## MnCuO2 in P-1
HSE06 hybrid DFT results
maximum local spin moment: 3.290 Bohr magnetons
lab value: ordered moment = 3.05 μB (triclinic, magnetically ordered, powder, for Mn, earlier neutron diffraction)

## Al4CuAg2Pt in P3m1
DFT (PBEsol) results
heat of formation: -0.3 eV atom⁻¹

## Hf3PdO in Cmcm
PET-OMat-S (machine-learned potential) results
remark: without LO-TO splitting
highest phonon wavenumber at q = 0 (without LO–TO splitting): 405 cm-1

## Al2CF2 in R-3m
r2SCAN+D3(BJ) results
electron effective mass: 0.48 m_0

## ZnNi2IrSc4 in R-3m, -0.5% axial strain in the [1-100] direction
PBEsol+DMFT results
theoretical band gap: 0.0 eV

## ordered Fe3Al0.75Ga0.25 in Imm2, AFM, alternating (010) planes
HLE17 results
net magnetic moment μ: 0.0 μ_B/atom

## Ga7Ti in Fm-3m, (001) in-plane biaxial strain of -1%
PBEsol+DMFT results
maximum dynamically screened moment of a d shell in the paramagnetic state: 0.198 Bohr magnetons
instantaneous d-shell moment (maximum over sites): 1.675 Bohr magnetons
quasiparticle mass enhancement: 1.096

## ordered Cd0.25Mg0.75S in Pmm2
HSE06 hybrid DFT results
density: 2.790 g/cm3
average nearest-neighbour interatomic distance: 2.460 Å
length of lattice vector a: 4.045 Å
b-axis length: 8.084 Å
lattice parameter c: 5.707 Å
S-site bond length averaged over the 4 nearest neighbours: 2.475 Å

## Pd6HfGe4 in P-6m2
vdW-DF2 results
heat of formation: -0.3 eV atom⁻¹

## SrPb2Te3 in P-3m1
PET-OMAD-S (machine-learned potential) results
elastic tensor component C44: 36.07 GPa
Voigt-Reuss-Hill Poisson ratio ν_VRH: 0.268
longitudinal sound velocity vl (polycrystalline): 3.045 km/s
vt (polycrystal): 1.715 km/s
θD from elastic constants: 174.4 K

## ordered SnS0.75Te0.25 in Cmmm
r2SCAN meta-GGA results
length of lattice vector a: 8.403 Å
b-axis length: 11.92 Å
lattice parameter c: 4.222 Å
density: 5.486 g/cm3
average nearest-neighbour interatomic distance: 2.929 Å
shortest Te–neighbor distance in the first coordination shell: 3.078 Å

## La2Te2S in R-3m, (0001) in-plane biaxial strain of -3%
r2SCAN+D3(BJ) results
orientationally averaged effective hole mass (harmonic average): 0.614 m_0
strain energy per atom: 13.80 meV atom⁻¹
mean biaxial stress (tension positive): -2.140 GPa

## Sc2AlInSe6 in Cm
r2SCAN+D3(BJ) results
remark: doubtful: it includes the strain energy of another functional's geometry
heat of formation: -1.3 eV atom⁻¹

## PtCo6Rh in P-6m2
PET-OMat-S (machine-learned potential) results
Voigt–Reuss–Hill shear modulus: 85.58 GPa
polycrystalline Young's modulus (Hill): 205.0 GPa
elastic tensor component C11: 223.2 GPa
elastic tensor component C12: 64.83 GPa
elastic tensor component C13: 41.76 GPa
elastic tensor component C33: 276.2 GPa

## Cu5Pt4Co3 in P3m1, +1.5% axial strain in the [11-20] direction
HISS results
theoretical band gap: 0.0 eV

## AgBiTe in C2/c
r2SCAN meta-GGA results
heat of formation: 0.0 eV atom⁻¹

## PtSiGe in P4/nmm
TM results
N(E) within ~0.4 eV of EF: 0.343 states/eV per atom

## Hf2LaNaO6 in P4/mmm
DFT (PBEsol) results
volume: 13 Å3/atom

## α-SnSe, under +2.25% shear between [010] and [001]
GLLB-SC results
theoretical band gap: 1.2 eV
lab value: unstrained SnSe (orthorhombic, Pnma): band gap = 0.9 eV

## CuTl2Cl2Br2 in I4/mmm, (110) in-plane biaxial strain of +1%
vdW-DF-cx results
N(E) within ~0.2 eV of EF: 0.503 states/eV per atom

## InNiCo2 in P4/mmm
HSE06 hybrid DFT results
volume: 14 Å3/atom

## brookite TiO2 in Pbca, +6.75% shear strain between [010] and [001]
Buckingham (force field) results
strain energy per atom: 23.71 meV atom⁻¹
τ: 10.60 GPa

## VCr4Se8 in P-3m1
mBEEF results
remark: doubtful: it includes the strain energy of another functional's geometry
heat of formation: -0.7 eV atom⁻¹

## Hf4CO in I41md
SevenNet-0 (machine-learned potential) results
heat of formation: -1.2 eV atom⁻¹

## PtVSe3Te in Pm
r2SCAN+D3(BJ) results
length of lattice vector a: 5.994 Å
b-axis length: 3.679 Å
lattice parameter c: 6.048 Å
density: 7.610 g/cm3
average nearest-neighbour interatomic distance: 2.483 Å
conventional unit cell angle β: 92.47 °

## SnInAu6 in P-6m2
r2SCAN meta-GGA results
N(E) within ~0.2 eV of EF: 0.322 states/eV per atom

## Pd9Fe2Hf in P4/mmm, (110) in-plane biaxial strain of -1%
DFT (PBEsol) results
length of lattice vector a: 3.879 Å
lattice parameter c: 11.48 Å
density: 12.00 g/cm3
average nearest-neighbour interatomic distance: 2.695 Å
shortest Fe–neighbor distance in the first coordination shell: 2.680 Å
distance from iron to the furthest atom in its first coordination sphere: 2.769 Å

## SnPb2Mg2Se5 in I4/mmm, under 4 GPa
HSE06 hybrid DFT results
theoretical band gap: 0.4 eV

## Ni5Co4FeMn2 in Pmm2
MACE-MPA-0 (machine-learned potential) results
heat of formation: 0.0 eV atom⁻¹

## Mn3Fe2Pd in P3m1
HSE06 hybrid DFT results
remark: not the ground state
volume: 15 Å3/atom

## Ni3O in P6322
r2SCAN meta-GGA results
remark: doubtful; without LO-TO splitting
highest phonon wavenumber at q = 0 (without LO–TO splitting): 300 cm-1

## As2TeSeBr2 in Pm
rVV10 results
volume: 29 Å3/atom